[DFT (r2SCAN)] orthorhombic Sc4B3C4 (space group Cmmm, no. 65): volume per atom = 11.3 A^3/atom
[DFT-PBE] KAuO2 (space group Cmcm): volume per atom = 20.6 A^3/atom; vs experiment: KAuO2 (Pmmm): volume = 15.75 Å³/atom (diffraction)
[DFT (r2SCAN)] tetragonal La2Ca2O3Te2 (space group I4/mmm, no. 139): volume per atom = 22.5 A^3/atom
[DFT (r2SCAN)] PbF2 (space group P-62c): volume per atom = 16.0 A^3/atom; vs experiment: PbF2 (Fm-3m): volume = 18.02 Å³/atom (diffraction)
[r2SCAN+U] orthorhombic WGd2O6 (space group P2_12_12_1, no. 19): volume per atom = 13.9 A^3/atom
[PBE0] trigonal rubidium hexafluorohafnate (space group P-3m1, no. 164): volume per atom = 18.1 A^3/atom; vs experiment: volume = 17.43 Å³/atom (diffraction)
[r2SCAN+U+rVV10] hexagonal vanadium triiodide (space group P6_3/mcm, no. 193): volume per atom = 35.9 A^3/atom
[DFT (r2SCAN)] tetragonal SnPb2F6 (space group P4/nmm, no. 129): volume per atom = 16.6 A^3/atom
[DFT-PBE] TaMoN2 (space group P63/mmc): volume per atom = 10.5 A^3/atom
[DFT (r2SCAN)] trigonal CrLiRb2I6 (space group P-3m1, no. 164): volume per atom = 39.5 A^3/atom
[DFT-PBE] LaYFe2I (space group P3m1): volume per atom = 24.6 A^3/atom
[r2SCAN+D4] CuNbBr6 (space group P1): volume per atom = 29.2 A^3/atom
[r2SCAN+rVV10] orthorhombic TiRhCsO4 (space group Pmmn, no. 59): volume per atom = 15.3 A^3/atom
[DFT (r2SCAN)] monoclinic magnesium alanate (space group C2/m, no. 12): volume per atom = 9.6 A^3/atom
[r2SCAN+rVV10] monoclinic ZnCd2I6 (space group Pm, no. 6), without spin polarization: volume per atom = 36.0 A^3/atom
[DFT (r2SCAN)] orthorhombic IrPaGe (space group Pnma, no. 62): volume per atom = 19.1 A^3/atom
[HSEsol] triclinic Bi2Ba3Si3O12 (space group P-1, no. 2): volume per atom = 16.0 A^3/atom
[DFT (r2SCAN)] orthorhombic BiSrF6 (space group C222, no. 21): volume per atom = 15.0 A^3/atom
[DFT (r2SCAN)] orthorhombic AuBeCsS2 (space group Cmme, no. 67): volume per atom = 24.4 A^3/atom
[r2SCAN+U+rVV10] theophrastite (nickel hydroxide): volume per atom = 7.6 A^3/atom; vs experiment: volume = 7.80 Å³/atom (293 K, diffraction)
[DFT (r2SCAN)] NaSn2P2 (space group R-3m): volume per atom = 24.1 A^3/atom
[PBE0] cubic TaTl3Te4 (space group I-43m, no. 217): volume per atom = 37.2 A^3/atom
[DFT-PBE] YNiSn (space group Pnma): volume per atom = 20.6 A^3/atom; vs experiment: volume = 20.23 Å³/atom (diffraction)
[DFT (r2SCAN)] tetragonal RhLi2F7 (space group P4_2/m, no. 84): volume per atom = 15.7 A^3/atom
[DFT (r2SCAN)] Mg3Ni2In12 (space group I4/mmm): volume per atom = 22.6 A^3/atom
[hybrid DFT (HSE06)] eskolaite (chromia): volume per atom = 9.6 A^3/atom; vs experiment: volume = 9.66 Å³/atom (diffraction)
[hybrid DFT (HSE06)] CaNb2O6 (space group Pbcn): volume per atom = 12.6 A^3/atom; vs experiment: volume = 12.41 Å³/atom (diffraction)
[DFT (r2SCAN)] elpasolite LaNaCs2F6 (space group Fm-3m, no. 225): volume per atom = 19.8 A^3/atom
[DFT (r2SCAN)] rhombohedral rubidium hexafluoroarsenate (space group R-3, no. 148): volume per atom = 15.0 A^3/atom
[DFT (r2SCAN)] GdCo2Cu3 (space group P6/mmm): volume per atom = 14.2 A^3/atom
[r2SCAN+rVV10] triclinic Cd7Cs2Te8 (space group P1, no. 1): volume per atom = 35.7 A^3/atom
[r2SCAN+U] MnCrAsO6 (space group P42nm): volume per atom = 9.4 A^3/atom